Task: estimate the SCC-DFTB (tight binding) result for Ag5 Si1 (Amm2, orthorhombic) (uniaxially strained by +3% along [100]).
Answer: density of states within about 0.2 eV of the Fermi energy 0.387 states/eV per atom, strain energy Es 5.026 meV per atom and tension-positive uniaxial stress 2.816 GPa

Task: estimate the rSCAN result for CrGaB2O6 (R-3) (remark: doubtful: it includes the strain energy of another functional's geometry).
Answer: E_form -2.4 eV atom⁻¹

Task: estimate the r2SCAN result for Nb4 O5 (P42/nmc, tetragonal) (+2.4% equibiaxial strain in (100), other strain components zero).
Answer: average nearest-neighbor distance ⟨dNN⟩ 2.125 Å, distance from oxygen to the closest atom in its first coordination shell 2.109 Å and longest O bond length in the first coordination shell 2.244 Å

Task: estimate the PBEsol result for Au2 Cu1 Sb1 (Pmmm, orthorhombic).
Answer: V/N 20 A^3/atom

Task: estimate the r²SCANh result for AgAuGa2Se4 (I-4).
Answer: computed band gap Eg 0.8 eV

Task: estimate the PBEsol+DMFT result for Ag3 Cr1 (I4/mmm, tetragonal).
Answer: max. long-lived d moment (PM state) 4.594 μ_B and largest instantaneous d-shell magnetic moment 4.641 μ_B

Q: What does PBEsol give for Ga2 Ge1 Mn5 (I-4m2, tetragonal) ((001)-plane biaxial strain: +2%) (remark: not the ground state; doubtful: the cells may be in different spin or electronic states, so their differences needn't come from the stated change)?
A: The density of states within about 0.4 eV of the Fermi energy is 0.683 states/eV per atom, the largest on-site spin moment is 2.842 μ_B, the strain energy Es is -93.52 meV per atom and the average in-plane normal stress (+ tensile, − compressive) is 2.284 GPa.

Q: What does r2SCAN give for Sn4C2TeSe (P-6m2)?
A: The V/N is 20 A^3/atom.

Task: estimate the SevenNet-0+D3(BJ) (machine-learned potential) result for As2 S2 Se1 (R3m, rhombohedral) ((0001)-plane biaxial strain: -0.5%).
Answer: V/N 21 A^3/atom

Task: estimate the r²SCAN+D3(BJ) result for Mg1 O4 Sn3 (I4mm, tetragonal) (strained +3.6% in shear between [110] and [001]).
Answer: orientationally averaged effective hole mass (harmonic average) 0.931 m₀, strain energy Es 1.251 meV per atom and τ 0.655 GPa

Task: estimate the MACE-MPA-0+D3(BJ) (machine-learned potential) result for C6H12N3OP (R3m, rhombohedral).
Answer: V/N 9 A^3/atom
Measurements on it find a volume of 7.89 Å³/atom (diffraction).

Q: What does PBEsol give for Mo2 S3 (P21/m, monoclinic) ((001)-plane biaxial strain: +2.25%)?
A: The strain energy Es is 9.198 meV per atom and the average in-plane normal stress (+ tensile, − compressive) is 4.210 GPa.